Computed values

SCAN predicts that beta-magnesium molybdate has a unit cell dimension a of 10.255 Å, a lattice constant b of 9.239 Å, a lattice constant c of 7.016 Å and a lattice angle β of 107.21 deg.

PBE0 gives molybdenum pentafluoride in C2/m (remark: it relaxed far from the starting structure) a Mo spin moment of 0.48 μ_B.

revPBE predicts that tetragonal cerium dicarbide has a unit cell dimension a of 3.800 Å and a lattice constant c of 6.341 Å. As measured, it has a = 3.87, c = 6.48 Å (C11, CaC2 type).

vdW-DF3-opt2 predicts that Yb2Ti2O7 in Fd-3m has a C33 of 324 GPa, a C44 of 92.4 GPa and a C66 of 92.4 GPa.

PBE+D3 gives CaNb2O6 in Pbcn an average volume per atom of 13 A^3/atom. When CaNb2O6 (Pbcn) is measured, the volume is 12.41 Å³/atom (diffraction).

revPBE predicts that A15 niobium-germanium in Pm-3n has a unit cell dimension a of 5.184 Å. In experiments on Nb3Ge (Pm-3n), a = 5.168 Å (cubic, X-ray diffraction).

B3LYP gives monazite-type strontium selenate a unit cell dimension a of 7.000 Å, a lattice constant b of 7.451 Å, a lattice constant c of 8.752 Å and a lattice angle β of 126.84 deg. When it is measured, b = 7.34 Å (single crystal, single-crystal X-ray diffraction, on the paper's own axes).

LDA predicts that barium zinc pyrophosphate in P-1 has an average volume per atom of 12 A^3/atom. Experiment gives it a volume of 13.01 Å³/atom (diffraction).

PBE gives iridium disulfide in Pnma an enthalpy of formation of -0.4 eV/atom. As measured, IrS2 (Pnma) has a formation enthalpy of -138 kJ/mol.

r2SCAN+rVV10 gives ScOs2 in P63/mmc an average volume per atom of 16 A^3/atom.

r2SCANh predicts that thorium(IV) nitride in R-3m has a calculated bandgap energy of 2.4 eV. When it is measured, the band gap is 1.7 eV.

LAK predicts that fluorite-type AuGa2 has a C33 of 74.4 GPa, a C44 of 28.3 GPa and a C66 of 28.3 GPa.

rev-vdW-DF2 predicts that cubic BTO in Pm-3m has an enthalpy of formation of -3.3 eV/atom. Experiment gives BaTiO3 (P4mm) a formation enthalpy of -1660 kJ/mol (298 K, Barin's thermochemical tables).

vdW-DF2 predicts that potassium peroxide in Cmce has a unit cell dimension a of 6.864 Å, a lattice constant b of 7.103 Å and a lattice constant c of 6.556 Å. When it is measured, a = 6.736, b = 7.001, c = 6.479 Å (diffraction, on the paper's own axes).

LAK gives vanadium(III) chloride in R-3 a unit cell dimension a of 6.116 Å and a lattice constant c of 17.266 Å. In experiments on VCl3 (R-3), a = 6.02, c = 17.38 Å (DO5).

revPBE+D3 gives copper iron selenide in P-42m (remark: D3 may have made this false) a Fe spin moment of 2.66 μ_B.

revPBE+D3 predicts that C15 ZrV2 has a V spin moment of 0.00 μ_B.

HSE06+D3 predicts that CeRhIn5 in P4/mmm (remark: in its own antiferromagnetic order) has a net magnetization of 0.0 μB per atom.

PBE gives RbAg2SbS4 in P3221 a lattice constant c of 16.933 Å. As measured, it has a = 6.63, c = 16.7 Å (diffraction).

PBEsol predicts that erbium chloride in C2/m has an average volume per atom of 32 A^3/atom.

optB88-vdW gives ilmenite-type magnesium titanate (remark: without LO-TO splitting) a highest optical phonon frequency at Γ of 697 cm⁻¹. When MgTiO3 (R-3) is measured, the highest zone-centre phonon is 714 cm⁻¹ (powder, 293 K, Raman spectroscopy).

PBEsol predicts that LaTi2Al20 in Fd-3m has a longitudinal sound speed cl of 7.32 km/s, a shear wave velocity of 4.44 km/s and a Debye temperature θD of 567 K.

HSE06, corrected for spin-orbit coupling predicts that B2 ScPt in Pm-3m has an enthalpy of formation of -1.3 eV/atom. When it is measured, the formation enthalpy is -209.6 kJ/mol.

rev-vdW-DF2 gives bcc niobium a unit cell dimension a of 3.291 Å. Experimentally, Nb (Im-3m) has a = 3.3 Å (293 K, X-ray diffraction).